| crystal | space group | functional | volume [A^3/atom] | measured |
|---|---|---|---|---|
| NbVMo6 | Amm2 | DFT (r2SCAN) | 15.6 | - |
| Na3NpTi2S6 | C2/m | DFT (r2SCAN) | 20.2 | - |
| Mg6Zn5Al | Cmmm | DFT (r2SCAN) | 17.7 | - |
| RbLaO2 | P63/mmc | DFT (r2SCAN) | 19.8 | RbLaO2 (R-3m): volume 19.82 Å³/atom (diffraction) |